Computed values

Calculations on Ag2MgSnS4 (I-4) with HSE yield an ion-clamped dielectric constant of 5.34, a refr. index of 2.31, a birefringence δ of 0.033, a below-bandgap Fresnel reflectance of 0.157 and a high-frequency polarizability α∞ of 27.0 Å³ per formula unit.
With r²SCAN, we obtain for Li3NbO4 (lithium niobium oxide) (Pmn21) an ion-clamped dielectric constant of 3.07, an ionic dielectric constant of 3.47, a refr. index of 1.75, a birefringence δ of 0.061, a below-bandgap Fresnel reflectance of 0.075 and a high-frequency polarizability α∞ of 8.70 Å³ per formula unit.
When O2Si (P41212) is measured, the electronic permittivity is 2.211 (in the basal plane), the refractive index is 1.484 (low-cristobalite, at 589 nm, 298 K, synthetic, mean index, white light, immersion) and the size of the birefringence is 0.003 (α-cristobalite, at 589 nm, approximate value). Calculations on alpha-cristobalite O2Si (P41212) with HSE yield an ion-clamped dielectric constant of 2.17, a refr. index of 1.47, a birefringence δ of 0.004, a below-bandgap Fresnel reflectance of 0.036 and a high-frequency polarizability α∞ of 2.87 Å³ per formula unit.
As measured, CuSO4·5H2O (P-1) has a refractive index of 1.5368 (chalcanthite, at 589 nm) and a size of the birefringence of 0.03 (chalcanthite, at 589 nm). Calculations on chalcanthite (CuSO4·5H2O) with r2SCAN+rVV10 and HSE06 (remark: has imaginary modes) yield an ion-clamped dielectric constant of 2.36, a refr. index of 1.54, a birefringence δ of 0.033, a below-bandgap Fresnel reflectance of 0.045, a high-frequency polarizability α∞ of 12.9 Å³ per formula unit and a highest longitudinal-optic (LO) polar mode frequency of 3606 cm-1.
With HSE, we obtain for PdIrF6 (R-3) an ion-clamped dielectric constant of 3.33, a refr. index of 1.83, a birefringence δ of 0.077, a below-bandgap Fresnel reflectance of 0.085 and a high-frequency polarizability α∞ of 11.0 Å³ per formula unit.
Calculations on HgZnS2 (mercury zinc sulfide) (Pna21) with r²SCAN yield an ion-clamped dielectric constant of 6.82, an ionic dielectric constant of 6.44, a refr. index of 2.61, a birefringence δ of 0.059, a below-bandgap Fresnel reflectance of 0.199 and a high-frequency polarizability α∞ of 14.2 Å³ per formula unit.
Calculations on YInF6 (yttrium indium fluoride) (Fm-3m) with HSE yield an ion-clamped dielectric constant of 1.89, a refr. index of 1.37, a birefringence δ of 0.000, a below-bandgap Fresnel reflectance of 0.025 and a high-frequency polarizability α∞ of 8.32 Å³ per formula unit.
With HSE, we obtain for BaGa12O19 (barium gallium oxide) (P63mc) an ion-clamped dielectric constant of 3.76, a refr. index of 1.94, a birefringence δ of 0.023, a below-bandgap Fresnel reflectance of 0.102 and a high-frequency polarizability α∞ of 38.4 Å³ per formula unit.
Calculations on RbW3Cl9 (rubidium tungsten chloride) (P-3) with r2SCAN+U and HSE06 yield an ion-clamped dielectric constant of 3.79, an ionic dielectric constant of 2.24, a refr. index of 1.95, a birefringence δ of 0.006, a below-bandgap Fresnel reflectance of 0.103 and a high-frequency polarizability α∞ of 39.2 Å³ per formula unit.
Calculations on CaNbF6 (calcium niobium fluoride) (C2/m) with HSE yield an ion-clamped dielectric constant of 1.92, a refr. index of 1.38, a birefringence δ of 0.009, a below-bandgap Fresnel reflectance of 0.026 and a high-frequency polarizability α∞ of 8.45 Å³ per formula unit.
Calculations on LaTiSiO5 (C2/c) with r2SCAN+U and HSE06 yield an ion-clamped dielectric constant of 3.70, an ionic dielectric constant of 14.0, a refr. index of 1.92, a birefringence δ of 0.077, a below-bandgap Fresnel reflectance of 0.100 and a high-frequency polarizability α∞ of 11.3 Å³ per formula unit.
With r²SCAN, we obtain for AgBiS2 (silver bismuth sulfide) (R-3m) an ion-clamped dielectric constant of 14.6, an ionic dielectric constant of 73.6, a refr. index of 3.83, a birefringence δ of 0.474, a below-bandgap Fresnel reflectance of 0.343 and a high-frequency polarizability α∞ of 17.4 Å³ per formula unit.
Calculations on AsLaOZn (R-3m) with r²SCAN yield an ion-clamped dielectric constant of 8.45, an ionic dielectric constant of 11.7, a refr. index of 2.91, a birefringence δ of 0.189, a below-bandgap Fresnel reflectance of 0.238 and a high-frequency polarizability α∞ of 13.3 Å³ per formula unit.
With r²SCAN, we obtain for CaGa2S4 (calcium gallium sulfide) (Cccm) an ion-clamped dielectric constant of 5.17, an ionic dielectric constant of 5.47, a refr. index of 2.27, a birefringence δ of 0.251, a below-bandgap Fresnel reflectance of 0.151 and a high-frequency polarizability α∞ of 21.5 Å³ per formula unit.
With HSE, we obtain for Ni2Mo3O8 (P63mc) an ion-clamped dielectric constant of 5.93, a refr. index of 2.43, a birefringence δ of 0.462, a below-bandgap Fresnel reflectance of 0.174 and a high-frequency polarizability α∞ of 21.1 Å³ per formula unit.
Calculations on NiZrF6 (nickel zirconium fluoride) (R-3) with HSE yield an ion-clamped dielectric constant of 2.20, a refr. index of 1.48, a birefringence δ of 0.010, a below-bandgap Fresnel reflectance of 0.038 and a high-frequency polarizability α∞ of 7.87 Å³ per formula unit.
Calculations on BaFScSe2 (P4/mmm) with HSE yield an ion-clamped dielectric constant of 5.68, a refr. index of 2.38, a birefringence δ of 0.444, a below-bandgap Fresnel reflectance of 0.167 and a high-frequency polarizability α∞ of 17.4 Å³ per formula unit.
With HSE, we obtain for CsAuCl4 (cesium gold chloride) (C2/c) an ion-clamped dielectric constant of 3.21, a refr. index of 1.79, a birefringence δ of 0.225, a below-bandgap Fresnel reflectance of 0.080 and a high-frequency polarizability α∞ of 18.3 Å³ per formula unit.
Calculations on NaC2O3N2H3 (P21/m) with r²SCAN yield an ion-clamped dielectric constant of 2.94, an ionic dielectric constant of 2.19, a refr. index of 1.71, a birefringence δ of 0.657, a below-bandgap Fresnel reflectance of 0.069 and a high-frequency polarizability α∞ of 10.3 Å³ per formula unit.
Calculations on GeNO2 (Pm) with HSE yield an ion-clamped dielectric constant of 2.50, a refr. index of 1.58, a birefringence δ of 0.138, a below-bandgap Fresnel reflectance of 0.051 and a high-frequency polarizability α∞ of 4.52 Å³ per formula unit.
Measurements on BaTiO3 (P4mm) find an electronic permittivity of 5.4, a refractive index of 2.4 (average) and a size of the birefringence of 0.097 (single crystal, at 450 nm). With HSE, we obtain for BaTiO3 (barium titanium oxide) (P21/m) an ion-clamped dielectric constant of 3.06, a refr. index of 1.75, a birefringence δ of 0.134, a below-bandgap Fresnel reflectance of 0.074 and a high-frequency polarizability α∞ of 9.36 Å³ per formula unit.
With HSE, we obtain for CuCdVO4 (Cmcm) an ion-clamped dielectric constant of 4.77, a refr. index of 2.18, a birefringence δ of 0.278, a below-bandgap Fresnel reflectance of 0.138 and a high-frequency polarizability α∞ of 11.6 Å³ per formula unit.
With r²SCAN, we obtain for BaF6Ge2 (C2/c) an ion-clamped dielectric constant of 2.52, an ionic dielectric constant of 4.80, a refr. index of 1.59, a birefringence δ of 0.033, a below-bandgap Fresnel reflectance of 0.051 and a high-frequency polarizability α∞ of 12.8 Å³ per formula unit.
With HSE, we obtain for trirutile Fe2O6Te an ion-clamped dielectric constant of 4.94, a refr. index of 2.22, a birefringence δ of 0.140, a below-bandgap Fresnel reflectance of 0.144 and a high-frequency polarizability α∞ of 13.2 Å³ per formula unit.
Calculations on AgFeO7P2 (P21/c) with HSE yield an ion-clamped dielectric constant of 3.30, a refr. index of 1.82, a birefringence δ of 0.024, a below-bandgap Fresnel reflectance of 0.084 and a high-frequency polarizability α∞ of 13.6 Å³ per formula unit.
With HSE, we obtain for NaCu2NbS4 (sodium copper niobium sulfide) (Ama2) an ion-clamped dielectric constant of 4.45, a refr. index of 2.11, a birefringence δ of 0.256, a below-bandgap Fresnel reflectance of 0.127 and a high-frequency polarizability α∞ of 24.4 Å³ per formula unit.
With HSE, we obtain for BaSn3S4 (barium tin sulfide) (Pm) an ion-clamped dielectric constant of 9.31, a refr. index of 3.05, a birefringence δ of 0.323, a below-bandgap Fresnel reflectance of 0.256 and a high-frequency polarizability α∞ of 37.0 Å³ per formula unit.
Calculations on CeLiO12P4 (C2/c) with HSE yield an ion-clamped dielectric constant of 2.56, a refr. index of 1.60, a birefringence δ of 0.009, a below-bandgap Fresnel reflectance of 0.053 and a high-frequency polarizability α∞ of 19.0 Å³ per formula unit.
Calculations on AlNNd2O3 (I4mm) with r²SCAN yield an ion-clamped dielectric constant of 5.43, an ionic dielectric constant of 21.9, a refr. index of 2.33, a birefringence δ of 0.036, a below-bandgap Fresnel reflectance of 0.160 and a high-frequency polarizability α∞ of 12.3 Å³ per formula unit.
As measured, N2SiZn (Pna21) has a refractive index of 2.18 (film, at 676.4 nm, in the basal plane, TM guided mode, assumed to be n_y). With r²SCAN, we obtain for N2SiZn (I-42d) an ion-clamped dielectric constant of 4.85, an ionic dielectric constant of 4.38, a refr. index of 2.20, a birefringence δ of 0.032, a below-bandgap Fresnel reflectance of 0.141 and a high-frequency polarizability α∞ of 5.49 Å³ per formula unit.
With r2SCAN+U and HSE06, we obtain for Cs2NaTiF6 (cesium sodium titanium fluoride) (C2/m) (remark: has imaginary modes) an ion-clamped dielectric constant of 2.21, a refr. index of 1.49, a birefringence δ of 0.004, a below-bandgap Fresnel reflectance of 0.038, a high-frequency polarizability α∞ of 12.1 Å³ per formula unit and a highest longitudinal-optic (LO) polar mode frequency of 559 cm-1.
Calculations on NaZnAs (sodium zinc arsenide) (P4/nmm) with HSE yield an ion-clamped dielectric constant of 8.93, a refr. index of 2.99, a birefringence δ of 0.493, a below-bandgap Fresnel reflectance of 0.249 and a high-frequency polarizability α∞ of 10.5 Å³ per formula unit.